Sb2OS2, sheet, +1.2% uniaxial strain in its plane, at right angles to a shortest lattice vector by GGA-PBEsol → energy relative to the unstrained cell 0.429 meV/atom, uniaxial stress, positive in tension 0.302 N/m
wurtzite AlSb (P63mc), -4.5% biaxial strain in the (0001) plane by GGA-PBEsol → lowest optical phonon at the zone centre (negative if imaginary) 39.90 cm⁻¹
Sc4Y3N7 (R-3m, No. 166), R-3m ordering, 29% unlike pairs by r²SCAN → density 5.059 g/cm³, mean distance to the nearest neighbour 2.324 Å, lattice constant a 3.306 Å, lattice constant c 56.66 Å
InGaS2 (P-6m2) by PBE+D4 → lowest optical phonon at the zone centre (negative if imaginary) 40.99 cm⁻¹
ordered Mg0.5Cd0.5CoO2 (R3m, No. 160) by vdW-DF-C09 (remark: doubtful: it includes the strain energy of another functional's geometry) → energy of formation -1.39 eV/atom
KLiS2 (P3m1) by GGA-PBE (remark: doubtful: it includes the strain energy of another functional's geometry) → energy of formation -0.80 eV/atom
NiSi (nickel monosilicide) (Pmmn, No. 59) by MACE-MPA-0 (machine-learned potential) (remark: doubtful: it relaxed to a cell whose proportions differ from the given one's by over 8%) → elastic Debye temperature 528.5 K; vs measured: NiSi (Pnma): Debye temperature = 497 K (single crystal, calorimetric, T^3 term of the low-temperature specific heat)
MoTiN2 (P-3m1, No. 164) by rSCAN → density of states within about 0.2 eV of the Fermi level 0.299 states/eV per atom, mean Fermi velocity 3.759 10⁵ m/s